Computed values

With HSE06 hybrid DFT, we obtain for Cd substituting for Ag in AgGaPtO4 [Imma] (1 in 4) a calculated widest gap near the Fermi level of 1.530 eV, a calculated gap between filled and empty levels of 0.000 eV, a net spin moment of the cell of 1 μB and a largest spin moment on one atom of 0.285 μB.

Calculations on substitutional Ca on the Sn site in alpha-PbO2-type tin dioxide (1/8 substitution) with AM05 yield a calculated widest gap near the Fermi level of 1.441 eV and a calculated gap between filled and empty levels of 0.000 eV. In the lab, SnO2 (Pbcn) shows a band gap of 3.74 eV (film, optical transmission).

Calculations on GeI2 (germanium diiodide) [R-3m, #166] with optPBE-vdW yield a calculated widest gap near the Fermi level of 2.022 eV and a calculated gap between filled and empty levels of 2.022 eV. Measurements on GeI2 (P-3m1) find a band gap of 2.59 eV (optical measurement).

With HSE06 hybrid DFT, we obtain for substitutional Se on the O site (next to 1 Ga and 1 Ta) in Ca3Ga3O14Si2Ta [P321, #150] (1/28 substitution) a calculated widest gap near the Fermi level of 4.215 eV and a calculated gap between filled and empty levels of 4.215 eV.

Calculations on substitutional Ga on the Pb site in AgCsF6Pb [P312, #149] (25% Ga substitution) with HSE06 hybrid DFT (remark: doubtful: the cell isn't fully relaxed) yield a calculated widest gap near the Fermi level of 2.151 eV, a calculated gap between filled and empty levels of 1.818 eV, a net spin moment of the cell of 1 μB and a largest spin moment on one atom of 0.638 μB.

With HSE06 hybrid DFT, we obtain for substitutional Ag on the Ca site (4-fold site) in Ca2LaO6Ta [Pc, #7] (1/8 substitution) a calculated widest gap near the Fermi level of 3.453 eV, a calculated gap between filled and empty levels of 1.951 eV, a net spin moment of the cell of 1 μB and a largest spin moment on one atom of 0.439 μB.

Calculations on substitutional Si on the B site (site 2 of 2) in B4Ba5F2O10 [C2/c, #15] (1/8 substitution) with v2-sregTM (remark: doubtful) yield a calculated widest gap near the Fermi level of 1.507 eV.

With HSE12, we obtain for a neutral La-on-Cd antisite in CdCsLaTe3 [Cmcm, #63] (36-atom supercell) a calculated widest gap near the Fermi level of 1.815 eV, a calculated gap between filled and empty levels of 0.926 eV, a net spin moment of the cell of 1 μB and a largest spin moment on one atom of 0.247 μB.

With HSE06 hybrid DFT, we obtain for a neutral Ra-site vacancy in H6IrNaRa [F-43m, #216] (36-atom supercell) a calculated widest gap near the Fermi level of 2.984 eV, a calculated gap between filled and empty levels of 0.062 eV, a net spin moment of the cell of 2 μB and a largest spin moment on one atom of 0.403 μB.

With DD-RSH-CAM, we obtain for BiI6NaTl2 [R3, #146] a calculated widest gap near the Fermi level of 3.701 eV and a calculated gap between filled and empty levels of 3.701 eV.

Calculations on Ga4Al2P3Sb3 [Pm] with PBE0 yield a calculated widest gap near the Fermi level of 1.133 eV and a calculated gap between filled and empty levels of 1.133 eV.

With HSE06 hybrid DFT, we obtain for substitutional Ag on the Hg site in HgTe3Zn2 [C2, #5] (1/4 substitution) a calculated widest gap near the Fermi level of 0.767 eV and a calculated gap between filled and empty levels of 0.000 eV.

With LAK, we obtain for Sn substituting for Al (site 4 of 4) in Ga4Al4AsSb7 [Cm] (1 in 12) a calculated widest gap near the Fermi level of 0.804 eV and a calculated gap between filled and empty levels of 0.000 eV.

With mBEEF, we obtain for ScVO4 [C2/c] a calculated widest gap near the Fermi level of 2.713 eV and a calculated gap between filled and empty levels of 2.713 eV. Experiment gives ScVO4 (I41/amd) an optical gap of 3.49 eV (77 K, lowest band of the luminescence excitation spectrum).

With LC-ωPBE, we obtain for substitutional Cr on the Re site (next to 3 Re, 1 S, 3 Se and 2 Te) in Re2SSe2Te [P-1, #2] (1/12 substitution) (remark: doubtful: the k-mesh, or the interpolation on it, may be too coarse) a calculated widest gap near the Fermi level of 4.122 eV and a calculated gap between filled and empty levels of 4.122 eV.

Calculations on substitutional Re on the Hg site in Cu2HgS4Si [Pmn2_1, #31] (1/4 substitution) with HSE03 yield a calculated widest gap near the Fermi level of 0.568 eV, a calculated gap between filled and empty levels of 0.568 eV, a net spin moment of the cell of 1 μB and a largest spin moment on one atom of 0.441 μB.

With HSE06 hybrid DFT, we obtain for substitutional As on the Se site (3-fold site) in GaSSe [P1, #1] (8.33% As substitution) a calculated widest gap near the Fermi level of 1.393 eV and a calculated gap between filled and empty levels of 0.000 eV.

Calculations on Ga3Al19In2Sb24 [P31m] (middle pair) with MS-B86bl yield a calculated widest gap near the Fermi level of 0.640 eV and a calculated gap between filled and empty levels of 0.640 eV.

With GW (G0W0@r²SCAN), we obtain for substitutional Bi on the Te site in CdGa2Se2Te2 [C2, #5] (1/10 substitution) a calculated widest gap near the Fermi level of 0.802 eV and a calculated gap between filled and empty levels of 0.802 eV.

With HSE12s, we obtain for Al6Ga4P5Sb5 [Cm, #8] a calculated widest gap near the Fermi level of 0.702 eV and a calculated gap between filled and empty levels of 0.702 eV.

Calculations on orthorhombic barium titanate with DFT-LDA yield a calculated widest gap near the Fermi level of 2.170 eV and a calculated gap between filled and empty levels of 2.170 eV. In experiments on BaTiO3 (P4mm), the band gap is 3.2 eV.

Calculations on a neutral Ti vacancy in NaAu3TiTe4 [P-43m] (36-atom cell) with HSE06 hybrid DFT yield a calculated widest gap near the Fermi level of 0.893 eV and a largest spin moment on one atom of 0.221 μB.

Calculations on substitutional Sb on the Bi site in BiKLi6O6 [R-3m, #166] (1/4 substitution) with DD-RSH-CAM yield a calculated widest gap near the Fermi level of 4.808 eV and a calculated gap between filled and empty levels of 4.808 eV.

With DFT-LDA, we obtain for In3Ga3S2Te4 [Cm] a calculated widest gap near the Fermi level of 0.728 eV and a calculated gap between filled and empty levels of 0.728 eV.